## C9H11ClN2O (P-1), at 1.5 GPa
r2SCAN+D3(BJ) results
volume: 8.9 Å³ per atom
experiment: C9H11ClN2O (P-1) at ambient pressure: volume = 10.41 Å³/atom (293 K, diffraction)

## TaNi7 (Fm-3m)
DFT-PBEsol results
lowest optical phonon at the zone centre (negative if imaginary): 102.2 cm⁻¹

## GaAl4N2P3 (R3m), cell parameters taken from GaAl4N2As3
DFT-r2SCAN results
computed band gap: 0.00 eV

## Pb3Be2S5 (C2/m)
SevenNet-l3i5 (machine-learned potential) results
energy of formation: -0.46 eV per atom

## arsenic dioxide (Pmna), external pressure of 4.5 GPa
r2SCAN+D3(BJ) results
density of states within about 0.4 eV of the Fermi level: 0.017 states/eV per atom

## FePdPt2Ni4 (P-4m2)
PBEsol+DMFT results
largest lasting moment of a d shell in the paramagnet: 2.683 μB
largest instantaneous moment of a d shell: 2.879 μB

## V2MoTe6 (P-1)
BEEF-vdW results
density of states within about 0.4 eV of the Fermi level: 0.626 states/eV per atom
spin polarisation near the Fermi level: 19.71 %
largest spin moment on one atom: 1.103 μB

## Li2CdGe (Fm-3m)
rVV10 results
bulk modulus: 39 GPa